Calculated properties

vdW-DF-C09 predicts that the indium lead bromide In2PbBr6 (R3) has a volume of 30.3 Å³ per atom.

DFT (PBEsol) gives the scandium hafnium nitride Sc2HfN2 (R-3m) (remark: without LO-TO splitting) a top optical phonon of 524 cm⁻¹.

r2SCAN meta-GGA gives the calcium zinc oxide CaZn3O4 (P-43m) (remark: without LO-TO splitting) a top optical phonon of 522 cm⁻¹.

r2SCAN meta-GGA gives the sodium indium selenide NaInSe2 (P-3m1) a volume of 24.2 Å³ per atom. Experiment gives NaInSe2 (R-3m) a volume of 23.79 Å³/atom (diffraction).

HSE06 hybrid DFT predicts that In4P2AsSb (R3m) has a calculated band gap of 0.00 eV.

PET-OMat-S (machine-learned potential) predicts that intermetallic NbCuCo4 (F-43m) has a shear modulus (Hill average) of 73.92 GPa, a Young's modulus (Hill average) of 195.6 GPa, an elastic constant C11 of 268.2 GPa, an elastic constant C12 of 142.1 GPa, an elastic constant C44 of 82.19 GPa and a Poisson's ratio (Hill average) of 0.323.

r2SCAN meta-GGA gives the potassium magnesium copper selenide KMgCuSe2 (P2/c) an energy of formation of -1.07 eV per atom.

DFT-LDA gives sulphur (S) (C222_1) (+1.5% biaxial strain in the (001) plane) a volume of 22.3 Å³ per atom. In the lab, unstrained S (Fddd) shows a volume of 25.78 Å³/atom (diffraction).

DFT (PBEsol) gives platinum (Pt) a volume of 15.0 Å³ per atom. In the lab, it shows a volume of 15.09 Å³/atom (diffraction).

r2SCAN+rVV10 predicts that SrCaTi2F10 (C2) has a net moment of 0.14 μB per atom.

DFT (PBEsol) predicts that VIr2Zn (P4/mmm) (at 4 GPa) (remark: without LO-TO splitting) has a top optical phonon of 301 cm⁻¹.

DFT (PBEsol) predicts that the mercury magnesium telluride Hg2MgTe3 (Imm2) has a volume of 34.1 Å³ per atom.

MS1 predicts that intermetallic IrCoAl2 (Fm-3m) has a density of states within about 0.2 eV of the Fermi level of 0.424 states/eV per atom and a mean Fermi velocity of 3.029 10⁵ m/s.

DFT-LDA predicts that the scandium indium tungsten oxide ScInW2O8 (P-3m1) (remark: doubtful: it includes the strain energy of another functional's geometry) has an energy of formation of -2.52 eV per atom.

HSE06 hybrid DFT predicts that ZrMoC (P31m) has a calculated band gap of 0.00 eV.

DD-PBE0 predicts that LiYSeTe (P3m1) (on the lattice of LiScSeTe) has a calculated smallest direct gap of 3.035 eV.